SnSTe (space group Pmna) by OFR2 (remark: doubtful: a label or description may not fit the structure that was computed) -> mean density of states in a window of roughly ±0.4 eV centred on EF 0.184 states/eV per atom
Be₅Fe (space group F4̄3m), non-spin-polarized by DFT-PBEsol -> mean density of states in a window of roughly ±0.4 eV centred on EF 0.681 states/eV per atom, ΔE relative to the FM-initialized calculation 69.87 meV per Fe atom
SrCu₃O₄ (space group Cmmm) by WC -> theoretical band-gap energy 0.0 eV
SiO₂ (space group P2₁2₁2₁) by BEEF-vdW -> theoretical minimum vertical band gap 5.691 eV [experiment: SiO2 (P42/mnm): optical gap 8.75 eV (single crystal, 290 K, optical absorption threshold)]
Zr₂Mo₂CrC₅ (space group R3m), +2% strain along the [0001] axis, no transverse cell relaxation by DFT-HSE06 -> theoretical band-gap energy 0.0 eV
4Hc-TaSe₂ by rev-vdW-DF2 -> volume 22 Å^3/atom [experiment: volume 21.75 Å³/atom (diffraction)]
WMoRuCo₅ (space group C2), -0.8% [010] uniaxial strain by DFT-r2SCAN -> mean density of states in a window of roughly ±0.4 eV centred on EF 0.836 states/eV per atom, energy relative to the unstrained structure 1.000 meV/atom, uniaxial stress σ (positive in tension) -3.443 GPa
AgPS (space group Pnma), +1.5% shear strain between [010] and [100] by TM -> theoretical minimum vertical band gap 0.473 eV
La8P3NS3 (space group R-3m), -1% biaxial strain in the (10-10) plane by PET-OMat-S (machine-learned potential) -> volume 27 Å^3/atom
Pb₂ZnO₂Cl₂ (space group C2/m), -1.5% biaxial strain parallel to (001) by r2SCAN+rVV10 -> theoretical band-gap energy 3.0 eV
Hf₂AuAl (space group I4/mmm) by DFT-PBEsol -> lowest zone-centre optic mode frequency (negative when imaginary) 83.44 1/cm
SnHfReS₆ (space group P3m1) by r2SCAN+rVV10 -> mean density of states in a window of roughly ±0.2 eV centred on EF 0.148 states/eV per atom, spin polarization P close to the Fermi level 2.63 %, largest local magnetic moment (spin contribution) 2.529 μB